Simulation summary

Compound; Symmetry; System; observed; Functional; Result
ordered Sn0.5Ge0.5Sc2Te4; R3m; -; -; HSE06; "crystallographic density Dx 4.973 g/cm3; average distance from each atom to its closest neighbor 2.839 Å; length of lattice vector a 8.504 Å; lattice constant c 22.26 Å; Te-site bond length averaged over the 4 nearest neighbours 2.948 Å"
intermetallic AuNiSn4; I-4m2; -; -; r2SCAN; "crystallographic density Dx 8.953 g/cm3; average distance from each atom to its closest neighbor 2.662 Å; length of lattice vector a 5.533 Å; lattice constant c 8.852 Å; Ni-site bond length averaged over the 6 nearest neighbours 2.738 Å"
Pt2PdSe6; P-31m; P-31m order with 33% unlike pairs; -; r2SCAN+D3(BJ); "crystallographic density Dx 8.748 g/cm3; average distance from each atom to its closest neighbor 2.513 Å; length of lattice vector a 6.479 Å; lattice constant c 10.13 Å"
ordered Mg0.5Hg0.5Te; Pmn2_1; -; -; HSE06; "crystallographic density Dx 5.775 g/cm3; average distance from each atom to its closest neighbor 2.807 Å"
CrFe3; P63/mmc; -; -; PBEsol; "crystallographic density Dx 8.969 g/cm3; average distance from each atom to its closest neighbor 2.412 Å; length of lattice vector a 4.897 Å; lattice constant c 3.914 Å; Fe-site bond length averaged over the 12 nearest neighbours 2.431 Å"
ordered AgBa0.5Sr0.25Ca0.25Bi; C2/m; -; -; r2SCAN; "crystallographic density Dx 7.475 g/cm3; average distance from each atom to its closest neighbor 3.065 Å; length of lattice vector a 19.58 Å; unit-cell parameter b 4.929 Å; lattice constant c 8.540 Å; lattice parameter β (conventional cell) 115.8 °"
kesterite Cu2HgSnSe4; -; -; Cu2HgSnSe4 (tetragonal, I-42m): density 6.47 g/cm³ (experimental density); PBEsol; "crystallographic density Dx 6.521 g/cm3; average distance from each atom to its closest neighbor 2.449 Å; length of lattice vector a 5.775 Å; lattice constant c 11.64 Å; Se-site bond length averaged over the 4 nearest neighbours 2.513 Å"
yttrium arsenate (YAsO4); I4_1/amd; -; density 4.866 g/cm³ (chernovite, single crystal, calculated from X-ray cell), a = 6.89, c = 6.269 Å (diffraction); PBEsol; "crystallographic density Dx 5.759 g/cm3; average distance from each atom to its closest neighbor 2.149 Å; length of lattice vector a 5.167 Å; lattice constant c 9.842 Å; As-site bond length averaged over the 8 nearest neighbours 2.120 Å"
intermetallic IrRhPb4; P4/mmm; -; -; r2SCAN; "crystallographic density Dx 12.81 g/cm3; average distance from each atom to its closest neighbor 2.869 Å; length of lattice vector a 4.683 Å; lattice constant c 6.645 Å; Pb-site bond length averaged over the 4 nearest neighbours 2.871 Å"
Pt4S (platinum sulfide); P-42_1c; -; -; PBEsol; "crystallographic density Dx 18.10 g/cm3; average distance from each atom to its closest neighbor 2.345 Å; length of lattice vector a 5.168 Å; lattice constant c 5.581 Å; Pt-site bond length averaged over the 2 nearest neighbours 2.445 Å"
SrMgLa2O5 (strontium magnesium lanthanum oxide); Immm; -; -; r2SCAN; "crystallographic density Dx 5.754 g/cm3; average distance from each atom to its closest neighbor 2.267 Å; length of lattice vector a 3.841 Å; unit-cell parameter b 5.959 Å; lattice constant c 11.85 Å; Sr-site bond length averaged over the 10 nearest neighbours 2.954 Å"
intermetallic MnCo3; P4/mmm; -; -; PBEsol; "crystallographic density Dx 8.815 g/cm3; average distance from each atom to its closest neighbor 2.413 Å"